When Ti₆NbN₇ (R-3m, rhombohedral) is calculated with PET-MAD-S 1.6 (machine-learned potential), the B_0 is 256 GPa.
When Pt₂AuAg (P2/m, monoclinic) (ε_biax = -1.5% in the (001) plane) is calculated with PBEsol, the maximum distance from Au to its first-shell neighbors is 2.857 Å and the out-of-plane strain ε_⊥ for the (001) orientation is 1.502 %.
We ran PET-OMat-S (machine-learned potential) on MgZn₃O₄ (P3m1, trigonal) (ε_biax = +2.4% in the (11-20) plane, all other strains zero) and found that its strain energy is 11.78 meV per atom and its average of the two in-plane principal stresses (tension taken as positive) is 6.130 GPa.
When Y₂InGaS₆ (P-6m2, hexagonal) is calculated with MACE-MPA-0 (machine-learned potential) (remark: without LO-TO splitting), the highest phonon wavenumber at q = 0 (without LO–TO splitting) is 343 cm⁻¹.
Measurements on unstrained SiO2 (C2221) find a volume of 15.08 Å³/atom (diffraction). When orthorhombic tridymite (silica) (C222₁, orthorhombic) ([010] axis strained uniaxially by +3%) is calculated with PBEsol, the volume is 15.7 A^3/atom.
We ran rVV10 on GeGa₂Se₂Te₂ (R-3m, rhombohedral) and found that its volume is 25.7 A^3/atom.
We ran PET-MAD-S 1.6+D3(BJ) (machine-learned potential) on YLuO3 (R3c) (+0.75% uniaxial strain along [11-20]) and found that its volume is 13.9 A^3/atom.
When HfZrO₄ (HZO) (I4₁/a, tetragonal) is calculated with r2SCAN (remark: doubtful: it includes the strain energy of another functional's geometry), the ΔE relative to Pc is 20.25 meV per atom.
We ran r2SCAN on Na2S (P63/mmc) and found that its computed band gap is 2.51 eV.
When InGa₇PAs₇ (Cm, monoclinic) is calculated with PBE, the volume is 24.1 A^3/atom.
When Fe₂PtNi (Cmmm, orthorhombic) is calculated with PBEsol, the formation enthalpy is -0.11 eV/atom.
When Y₃GaN₄ (P-43m, cubic) is calculated with PET-MAD-S 1.6 (machine-learned potential), the formation enthalpy is -1.32 eV/atom.
When a 2D slab of WMoTe₄ is calculated with PBE, the formation enthalpy is -0.17 eV/atom.
When SnPb₂CGe₂ (P3m1, trigonal) is calculated with LDA, the density of states N(E) averaged over approximately E_F ± 0.2 eV is 0.404 states/eV per atom.
When Eu₃Ni₇BC (P6₃/mmc, hexagonal) is calculated with PBE+U, the net spin moment is 1.76 μB per atom.
When Ge₃SiC₂ (P3m1, trigonal) is calculated with rVV10, the volume is 16.1 A^3/atom.